Calculated properties

Formula & Space group & Case & observed & Method & Result \\
\hline
ZrB₁₂ (zirconium dodecaboride) & Fm3̄m, cubic & at the r2SCAN geometry & bulk modulus = 234 GPa (from elastic constants measured at low temperature) & RPA & bulk modulus 236 GPa \\
bixbyite-type dithulium trisulfide & - & - & volume = 24.35 Å³/atom (diffraction) & BEEF-vdW & volume 24.9 Å³/atom \\